Calculated properties

According to HSE06 hybrid DFT, Fe₂GaB₂ (iron gallium boride) [Cmmm] has a magnetic moment of 0.68 μB/atom.
At the MS2 level, LiRuF₆ (lithium ruthenium fluoride) [P312] shows a magnetic moment of 0.38 μB/atom.
According to AM05+SOC, Co3Ga [Fm-3m] (remark: doubtful: the run may have ended in a false, metastable or unconverged electronic or spin state) has a magnetic moment of 0.03 μB/atom.
According to DFT (PBEsol), Fe₃Pt₃Sb₂As [P6̄] (on the lattice of Fe3Ni3Sb2As) has a magnetic moment of 0.68 μB/atom.
According to r2SCAN+rVV10, TiPt₂Se₄Te₂ [P3̄m1] (+2% uniaxial strain along [11-20], other dimensions held) has a magnetic moment of 0.03 μB/atom.
According to rev-vdW-DF2, B2 MnPd (+1.2% biaxial strain in the (001) plane) (remark: not the ground state) has a magnetic moment of 2.21 μB/atom.
At the SCAN+rVV10 level, Zr₃FeO (zirconium iron oxide) [Pm3̄m] (on the lattice of Zr3TiO) shows a magnetic moment of 0.44 μB/atom.
In experiments on MnCo2Si (Fm-3m), the saturation moment per atom is 1.268 μB (L2_1 full Heusler, 4 K, neutron diffraction). According to DFT (PBEsol), L21 MnCo₂Si has a magnetic moment of 1.25 μB/atom.
When FeCo (ordered CsCl type, Pm-3m) is measured, the saturation moment per atom is 2.5 μB (298 K, atomically ordered, approximate value). According to r2SCAN+rVV10, L10 FeCo has a magnetic moment of 2.40 μB/atom.
According to r2SCAN+D3(BJ)-ATM, MgVBr₄ (magnesium vanadium bromide) [P2/m] has a magnetic moment of 0.50 μB/atom.
According to r2SCAN meta-GGA, Pd4Ni [Immm] (on the lattice of Rh4Ni) has a magnetic moment of 0.48 μB/atom.
According to DFT-LDA, NiCu₂Pt intermetallic [P4/mmm] (on the lattice of NiCu2In) has a magnetic moment of 0.00 μB/atom.
Experiment gives unstrained Mn2FeGa (tetragonal Heusler (D0_22-type), I4/mmm) a saturation moment per atom of 0.1775 μB (5 K, magnetometry). At the HSE06 hybrid DFT level, cubic Mn₂FeGa (-3% biaxial strain in the (001) plane) shows a magnetic moment of 2.75 μB/atom.
When MnCo2Ge (Fm-3m) at ambient pressure is measured, the saturation moment per atom is 1.272 μB (polycrystal, saturation magnetisation from M-H loops at 5 K). At the HISS level, Heusler MnCo₂Ge (at 7.5 GPa) (remark: doubtful: the run may have ended in a false, metastable or unconverged electronic or spin state) shows a magnetic moment of 1.45 μB/atom.
At the WC level, Mn₂PdGe (manganese palladium germanide) [P4/mmm] (remark: doubtful: the result may owe much to the strain of another method's geometry) shows a magnetic moment of 1.64 μB/atom.
According to DFT (PBEsol), Ni₅Si (nickel silicide) [C2/m] has a magnetic moment of 0.06 μB/atom.
At the SCAN+rVV10 level, Eu₂O₂Se [P3̄m1] (-2% uniaxial strain along [11-20]) shows a magnetic moment of 2.40 μB/atom.
At the optB86b-vdW level, Fe₂Ga₂S₅ (iron gallium sulfide) [P3̄m1] (+2.4% uniaxial strain along [11-20]) (remark: not the ground state) shows a magnetic moment of 0.82 μB/atom.
According to LDA+SOC, MoPbO2 [C2/m] has a magnetic moment of 0.00 μB/atom.
Experimentally, unstrained MnCu2Al (L2_1 (Heusler), Fm-3m) has a saturation moment per atom of 1 μB (approximate, per Mn atom, fully ordered, extrapolated to 0 K). At the DFT (PBEsol) level, MnCu₂Al intermetallic [Fm3̄m] (on the lattice of MnNi2Al) shows a magnetic moment of 0.83 μB/atom.
At the HSE06 hybrid DFT level, Zr2VFe3 [R-3m] (at 16 GPa) (remark: doubtful) shows a magnetic moment of 0.67 μB/atom.
At the r2SCAN0 level, Mg₃VO₄ (magnesium vanadium oxide) [P2/c] (-3.6% biaxial strain in the (100) plane, other dimensions held) shows a magnetic moment of 0.00 μB/atom.
According to HSE12, L10 MnRh [P4/mmm] has a magnetic moment of 2.53 μB/atom.
At the DFT (PBEsol) level, Co₃Pt₆Ni₂Pd intermetallic [P1̄] shows a magnetic moment of 0.77 μB/atom.